Calculated properties

MgAl2GeO6 in C2/c, No. 15
functional: r2SCAN
theoretical band gap Eg: 3.4 eV

(100) CaAl4 surface in I4/mmm, No. 139, 10.7 Å film
functional: PBEsol+D3
theoretical band gap Eg: 0.0 eV

orthorhombic-I zirconium(IV) oxide
functional: HSE06
theoretical band gap Eg: 5.4 eV
measured: ZrO2 (phase not stated): band gap 5.7 eV (approximate)

La3AuAl3Si2 in P-62m, No. 189
functional: HISS
theoretical band gap Eg: 0.0 eV

FePd4Pt4 in C2/m, No. 12
functional: HSE06
theoretical band gap Eg: 0.0 eV

Sc4Ge2N in I4/mmm
functional: HSE06
theoretical band gap Eg: 0.0 eV

(100) LaAgO surface in P4/nmm, No. 129, 6.0 Å film
functional: HSE06
theoretical band gap Eg: 0.3 eV

Cu2Al3 in P-3m1, (11-20) surface, 4.1 Å film
functional: HSE06
theoretical band gap Eg: 0.0 eV

(101) Ti5MnRh4 surface in P4/mmm, No. 123, 5.8 Å film
functional: HSE06
theoretical band gap Eg: 0.0 eV

(10-11) Ta2W2Mo surface in R-3m, No. 166, 11.3 Å film
functional: PBEsol
theoretical band gap Eg: 0.0 eV

Sr2RhGa6 in P-3m1, No. 164
functional: PBEsol
theoretical band gap Eg: 0.0 eV

ScAuGa in P63/mmc
functional: HSE06
theoretical band gap Eg: 0.0 eV

Zr2PdH2, film with its surfaces parallel to the (100) planes, about 8 Å thick, with O for the outermost H
functional: HSE06
theoretical band gap Eg: 0.0 eV

Cs2ThH2S4 in P-1, (110) surface, 9.8 Å film
functional: HSE12s
theoretical band gap Eg: 3.6 eV

Ba2AgO4 in I4/mmm, (001) surface, 12.9 Å film
functional: r2SCAN
theoretical band gap Eg: 0.0 eV

V2Se3 in P-1, No. 2
functional: r2SCAN
remark: not the ground state
theoretical band gap Eg: 0.0 eV

(100) Ti2Bi surface in I4/mmm, No. 139, 8.1 Å film
functional: HSE06
theoretical band gap Eg: 0.0 eV

InAl2AsSb2 in Imm2, No. 44
functional: PBEsol+D3
theoretical band gap Eg: 0.7 eV

Nb4SiBi2, (100) film, about 10 Å thick (on the ordered crystal's own axes)
functional: HSE03
theoretical band gap Eg: 0.0 eV

Au6AgIn3 in P2_1/m, No. 11
functional: HSE06
theoretical band gap Eg: 0.0 eV

(10-10) ZrAgAl surface in P-62m, No. 189, 5.9 Å film
functional: optPBE-vdW
theoretical band gap Eg: 0.0 eV

(100) NbNi2Al5 surface in I4/mmm, No. 139, 5.9 Å film
functional: HSE06
theoretical band gap Eg: 0.0 eV

Ag3BrI2 in Imm2, No. 44
functional: HSEsol
theoretical band gap Eg: 2.3 eV

BaZnP, film with its surfaces parallel to the (010) planes, about 12 Å thick (on the ordered crystal's own axes)
functional: HSEsol
theoretical band gap Eg: 0.6 eV

(100) Ra2TeF2 surface in I4/mmm, No. 139, 4.4 Å film
functional: HSE12s
theoretical band gap Eg: 2.2 eV

VGa3 in I4/mmm, (100) surface, 3.7 Å film
functional: PBEsol
theoretical band gap Eg: 0.0 eV

(100) ordered CdSe0.5Te0.5 surface in P4/nmm, No. 129, 4.2 Å film
functional: PBEsol
theoretical band gap Eg: 0.5 eV

K5RbBr6 in Cm, No. 8
functional: evGW@r²SCAN
theoretical band gap Eg: 7.5 eV

Lu5Ir2 in C2/c, No. 15
functional: HSE06
theoretical band gap Eg: 0.0 eV

scheelite-type ScVO4 in I41/a, (101) surface, 8.8 Å film
functional: r2SCAN
theoretical band gap Eg: 3.0 eV
measured: bulk ScVO4 (I41/amd): optical gap 3.49 eV (77 K, lowest band of the luminescence excitation spectrum)

Cd5S3Te2 in R3m, (11-20) surface, 8.6 Å film
functional: HISS
theoretical band gap Eg: 2.5 eV
measured: CdS0.6Te0.4 (alloy): optical gap 1.54 eV (film, direct allowed transition, Tauc plot)

(110) TaRu3Al2 surface in P4/mmm, No. 123, 6.5 Å film
functional: HSE06
theoretical band gap Eg: 0.0 eV